* Th2ZrO6 (#164): r²SCAN volume 13.5 Å³/atom
* NbBSe (R-3m): r2SCAN+rVV10 volume 15.1 Å³/atom
* Mo2IrO6 (P-3m1): r²SCAN (remark: not the ground state) volume 9.9 Å³/atom
* Ti3CrCN (#38): PBEsol volume 11.6 Å³/atom
* Ta5Ag3 (#12), +1.6% biaxial strain in the (010) plane: PBEsol volume 17.6 Å³/atom
* Mg4GaSn5 (P4/mmm), +2% uniaxial strain along [110]: r²SCAN volume 23.4 Å³/atom
* RbKCdTe (#216): optB88-vdW volume 37.7 Å³/atom
* AuIn2 (Fm-3m): TM volume 23.1 Å³/atom [experiment: volume = 22.91 Å³/atom (diffraction)]
* Sr3Hg2P4 (#12), +3% biaxial strain in the (010) plane: r²SCAN volume 25.9 Å³/atom
* Ta2Mn (I4/mmm): LAK volume 16.2 Å³/atom
* InNbO4 (P2/c): HSE06 volume 12.0 Å³/atom [experiment: volume = 11.96 Å³/atom (diffraction)]
* Pb2SnO4 (I4/mmm), at 3 GPa: PBEsol volume 14.7 Å³/atom
* Zn6SnSiNF (F-43m): vdW-DF3-opt1 volume 15.5 Å³/atom
* Hf2PtSe6 (#148): r2SCAN+D3(BJ) volume 24.2 Å³/atom
* Sr2NiO3F (P4/nmm): PBEsol volume 13.0 Å³/atom
* MoCu (#166): r²SCAN volume 13.9 Å³/atom
* ScTaCoSi2 (#12): PBEsol volume 14.5 Å³/atom
* Ti2W2CoPt3Si8 (C2/m), at 4 GPa: PBEsol volume 13.8 Å³/atom
* CsKZn2As2 (#164): BLYP volume 30.6 Å³/atom
* ScPd2Sb (#194): HSE06 volume 18.5 Å³/atom
* Ba5BiSbO2 (#8): r²SCAN volume 34.6 Å³/atom
* Pd3TaTeSe7 (#6), +1.2% uniaxial strain along [001]: rVV10 volume 23.0 Å³/atom
* Sc2GeO5 (#15), -2% uniaxial strain along [010]: rigid-ion Morse (force field) volume 12.6 Å³/atom [experiment: unstrained Sc2GeO5 (C2/c): volume = 12.69 Å³/atom (diffraction)]
* Zr6W (#148): EAM (force field) volume 21.7 Å³/atom